First-principles data

Mo4SSe7 in P3m1, -2.4% biaxial strain in the (0001) plane / PBE+D3(BJ) / volume: 18.7 Å3/atom
ordered In0.5Ga0.25Al0.25As in Pmm2, -0.8% biaxial strain in the (100) plane / PBEsol (remark: doubtful: the gap is so narrow that the bands may be inverted) / electron effective mass m*: 0.03 m0
Ru11Rh in Amm2 / optB86b-vdW / DOS near EF (about ±0.4 eV): 0.847 states/eV per atom
HgBe3S4 in P3m1 / SevenNet-0 (machine-learned potential) / heat of formation: -0.70 eV/atom
ordered KSn0.5Ge0.5O2 in C2 / PBEsol (remark: without LO-TO splitting) / highest optical phonon frequency at Γ: 690 cm⁻¹
ordered Ta0.5Nb0.5N in P4/mmm / SevenNet-l3i5 (machine-learned potential) (remark: without LO-TO splitting) / highest optical phonon frequency at Γ: 495 cm⁻¹
YScGaN3 in Imm2 / PBEsol / electron effective mass m*: 0.34 m0
Fe6Co6PtNi in P4mm / MACE-MPA-0 (machine-learned potential) / volume: 11.9 Å3/atom
beta-Zn2V2O7 in C2/m, at 3 GPa / GLLB-SC (remark: doubtful) / hole effective mass (harmonic mean over directions): 2.693 m0
CaCu5-type ThCo5 / optB86b-vdW / DOS near EF (about ±0.2 eV): 1.586 states/eV per atom / spin polarization ratio near the Fermi energy: -65.28 % / highest spin moment of any atom: 1.301 μB [experiment: ordered moment = 1.16 μB (for Co, magnetization)]
TiVWGe6 in P2 / PBE / distance from titanium to the closest atom in its first coordination shell: 2.654 Å / d_max from Ti to its first coordination shell: 2.859 Å
AgNiGaF6 in P-31c / PBE+U / heat of formation: -2.30 eV/atom